Computed values

## KBaSb (space group P-62m)
perturbation theory (r2SCAN) results
high-frequency dielectric constant used as input to AMSET: 7.5

## Sc3CoC4 (space group Immm)
DFT-r2SCAN results
volume per atom: 11.1 Å³/atom
experiment: volume = 11.11 Å³/atom (293 K, diffraction)